Computed values

* La2LuAlO6 in R-3, no. 148: GGA-PBE calculated bandgap energy 4.38 eV
* Li2CdPb in Fm-3m: GGA-PBEsol lowest optical-branch frequency at the BZ center (negative for an imaginary mode) 72.75 cm⁻¹
* NiBr2 (nickel dibromide) in P-3m1, no. 164, starting from the octahedral 1T polytype: rev-vdW-DF2 crystal density 5.232 g cm⁻³, nearest-neighbor distance averaged over all atoms 2.533 Å, lattice parameter a 3.649 Å, unit-cell parameter c 6.016 Å, d_min(Ni–any atom) 2.533 Å [measured: NiBr2 (R-3m): density 5.098 g/cm³ (300 K)]
* TiPtSe4 in P2/m, on the lattice of HfPtSe4: r²SCAN+D3(BJ) calculated bandgap energy 0.15 eV
* PdNi2 in P-3m1, no. 164: revPBE average volume per atom 12.9 A^3/atom
* AuLiGa in F-43m, on the lattice of AuZnGa: GGA-PBEsol incompressibility 63 GPa
* MnFeSe2 in P-3m1, no. 164, -1.6% uniaxial deformation along [0001]: optB88-vdW (remark: doubtful) mean density of states in a window of roughly ±0.2 eV centred on EF 0.424 states/eV per atom, spin polarization near EF 31.31 %
* PbSrZr2O6 in P4/mmm, no. 123: GGA-PBEsol average volume per atom 14.1 A^3/atom
* galena (PbS) in Fm-3m: r²SCAN (remark: without LO-TO splitting) highest Γ-point phonon frequency 65 cm⁻¹ [measured: highest zone-centre phonon 65.04 cm⁻¹ (300 K, zone-centre TO phonon)]
* SnGeSi4N8 in Pm, no. 6, -0.5% (001) biaxial strain: GGA-PBE average volume per atom 11.8 A^3/atom
* ZrSn2HfO8 in I-4, no. 82: GGA-PBEsol (remark: doubtful: it includes the strain energy of another functional's geometry) E_f -2.58 eV atom⁻¹
* B2 ScRu: SCAN mean density of states in a window of roughly ±0.2 eV centred on EF 0.775 states/eV per atom, mean carrier speed at the Fermi energy 6.044 10⁵ m/s
* SnPb3Te4 in Pm-3m: LDA (remark: without LO-TO splitting) highest Γ-point phonon frequency 86 cm⁻¹ [measured: Sn0.25Pb0.75Te (alloy, Fm-3m): highest zone-centre phonon 35.7 cm⁻¹ (film, 300 K, infrared reflectivity)]
* RbAgI2 in P-3m1, no. 164, at a pressure of 3 GPa: WC lowest optical-branch frequency at the BZ center (negative for an imaginary mode) 71.14 cm⁻¹
* gamma-SnF2 in P41212, +2% biaxial strain in the (001) plane: GGA-PBEsol strain energy Es 0.707 meV per atom, ⟨σ∥⟩ (tension positive) 0.750 GPa
* YInN2 in P4/nmm, no. 129: GGA-PBEsol calculated bandgap energy 0.66 eV